Formula	Symmetry	Case	Theory	Remark	Result	expt.
orthorhombic CuGeO3	-	under uniaxial strain of -1% in the [010] direction	r²SCAN+D3(BJ)	not the ground state; without LO-TO splitting	highest Γ-point phonon frequency 868 cm-1	unstrained CuGeO3 (orthorhombic, non-dimerized, Pmma): highest zone-centre phonon 890.9 cm⁻¹ (single crystal, inelastic neutron scattering)
CdRh2In	Fm-3m, No. 225	-	DFT (r2SCAN)	-	mass density 11.04 g/cm3; mean NN distance 2.765 Å; a 6.386 Å; mean bond length between the Cd site and its 8 nearest neighbours 2.765 Å	-
GeSe2O6	P21/c, No. 14	-1% isotropic strain within the (100) plane	DFT (r2SCAN)	-	total (electronic + ionic) dielectric constant 7.5	-
ZnSiN2	I-42d, No. 122	-	DFT (PBEsol)	-	volume per atom 10.2 Å³/atom	-
GaTaO4	Cmmm, No. 65	under uniaxial strain of +3% in the [100] direction	GW (G0W0 from PBE)	-	calculated band-gap energy 3.31 eV	unstrained GaTaO4 (P2/c): band gap 4.61 eV (powder, diffuse reflectance)
Nb3Rh	Pm-3n	-2% biaxial strain in the (111) plane	DFT (PBEsol)	without LO-TO splitting	highest Γ-point phonon frequency 284 cm-1	-
Mg3MoP4	Pmn21, No. 31	-	DFT (PBEsol)	-	effective mass of electrons 1.02 mₑ	-
Sc4Nb4SnGe3	I4mm, No. 107	-	DFT (r2SCAN)	-	volume per atom 19.7 Å³/atom	-
ZrZn6	Fm-3m, No. 225	-	AM05	-	calculated band-gap energy 0.00 eV	-
Mg3Zn2O5	R-3m, No. 166	at 2 GPa	PET-OMAD-S (machine-learned potential)	-	directionally averaged lattice thermal conductivity κ_L at 300 K 9.489 W/mK; in-plane (⊥ c) lattice thermal conductivity at 300 K 11.06 W/mK; c-axis phonon thermal conductivity κ_ph at T = 300 K 6.353 W/mK; mean κ_lat of the monoisotopic crystal at T = 300 K 9.753 W/mK	-
Rb2TlInO4	P2/m, No. 10	-2% isotropic strain within the (010) plane	MACE-MPA-0 (machine-learned potential)	-	volume per atom 16.5 Å³/atom	-
Cd4Se3Te	Pmmm, No. 47	-	optB88-vdW	doubtful: it includes the strain energy of another functional's geometry	formation energy from the elements -0.44 eV atom⁻¹	-
NbCd2	P6/mmm, No. 191	-	r²SCAN+rVV10	-	calculated band-gap energy 0.00 eV	-
CrSi2-type TaGe2	-	-	DFT (r2SCAN)	without LO-TO splitting	highest Γ-point phonon frequency 251 cm-1	-
SrAuZnGa	R3m	-	hybrid DFT (HSE06)	-	calculated band-gap energy 0.00 eV	-
BaZrAsPO8	Cm	-	DFT (r2SCAN)	doubtful: the cell and its end members may not have kept one structure	mixing energy relative to BaZrAs2O8 and BaZrP2O8 in the C2/m structure 3.297 meV atom⁻¹	-
TaNb3	P4/nmm, No. 129	same cell size and shape as TaW3	DFT (r2SCAN)	-	electronic DOS in a window of about ±0.2 eV centered on the Fermi energy 1.293 states/eV per atom	-
Na3AuO	Pm-3m, No. 221	-	DFT (r2SCAN)	-	effective mass of electrons 0.27 mₑ	-
GeSi3	P2/m, No. 10	-1.5% isotropic strain within the (010) plane	GFN1-xTB (tight binding)	-	total energy per atom referenced to zero strain 5.158 meV atom⁻¹; average in-plane stress (σ_xx + σ_yy)/2 (tensile > 0) -2.451 GPa	-
Mn2FeSi	F-43m	-	PBEsol+SOC	not the ground state; doubtful	electronic DOS in a window of about ±0.2 eV centered on the Fermi energy 0.462 states/eV per atom; highest spin moment of any atom 2.648 μB; maximum absolute local orbital moment 0.014 μB	-
Al4PAs3	Amm2, No. 38	at 2 GPa	DFT (PBEsol)	-	lowest ω_opt(Γ) (< 0 if imaginary) 67.55 cm-1; directionally averaged lattice thermal conductivity κ_L at 300 K 43.81 W/mK; mean κ_lat of the monoisotopic crystal at T = 300 K 43.81 W/mK	-
GaAl3N3As	Pm, No. 6	+1.6% strain along [100], no Poisson relaxation	PET-OMat-S (machine-learned potential)	-	lowest ω_opt(Γ) (< 0 if imaginary) 108.2 cm-1	-
La2OS2	P4/nmm, No. 129	-	r²SCAN+D3(BJ)	-	formation energy from the elements -2.97 eV atom⁻¹	-
gamma-MoC	P-6m2	+1% biaxial strain in the (0001) plane	DFT (PBEsol)	-	lowest ω_opt(Γ) (< 0 if imaginary) 539.2 cm-1	-
AgCaCoH6	F-43m, No. 216	-	DFT (PBEsol)	doubtful: two programs disagree under PBEsol	lowest ω_opt(Γ) (< 0 if imaginary) -31.72 cm-1	-
SrCaBr2	R-3m, No. 166	under uniaxial strain of +3% in the [1-100] direction	BLYP	-	electronic DOS in a window of about ±0.2 eV centered on the Fermi energy 0.513 states/eV per atom; mean Fermi velocity ⟨v_F⟩ 3.276 10⁵ m/s; total energy per atom referenced to zero strain 1.584 meV atom⁻¹; axial stress under uniaxial loading (tensile positive) 0.423 GPa	-
Mg3VO4	P2/c, No. 13	-	r²SCAN+SOC	-	magnetic moment 0.00 μB per atom	-
Mg3CuAg2	P4/mmm	on the lattice of Mg3AuAg2	DFT (r2SCAN)	-	electronic DOS in a window of about ±0.2 eV centered on the Fermi energy 0.289 states/eV per atom; isotropically averaged Drude plasma energy 8.154 eV; intraband plasma energy for polarisation parallel to the basal plane 8.239 eV; c-axis Drude plasma frequency 7.981 eV; (ρλ)_avg over directions 9.602 10⁻¹⁶ Ω m²; resistivity–mean free path product in the basal plane 9.349 10⁻¹⁶ Ω m²	-
Y2ScAg3	P4/mmm	-	WC	-	electronic DOS in a window of about ±0.2 eV centered on the Fermi energy 0.701 states/eV per atom	-
Nb4InSiC2	P-6m2	-	DFT (r2SCAN)	-	room-temperature resistivity 32.8 μΩ·cm	-
In2S3	Imm2, No. 44	under uniaxial strain of -1% in the [100] direction	DFT (r2SCAN)	-	a 3.927 Å; b lattice parameter 12.04 Å; unit-cell parameter c 5.621 Å; mass density 4.071 g/cm3; mean NN distance 2.441 Å; minimum distance from S to its nearest neighbors 2.395 Å	unstrained In2S3 (I41/amd): density 4.63 g/cm³
Ga2NP	P3m1, No. 156	-1.2% isotropic strain within the (10-10) plane	DFT (PBEsol)	doubtful	e-ph coupling constant 0.156; electronic mean free path ℓ at 300 K 24.72 nm	-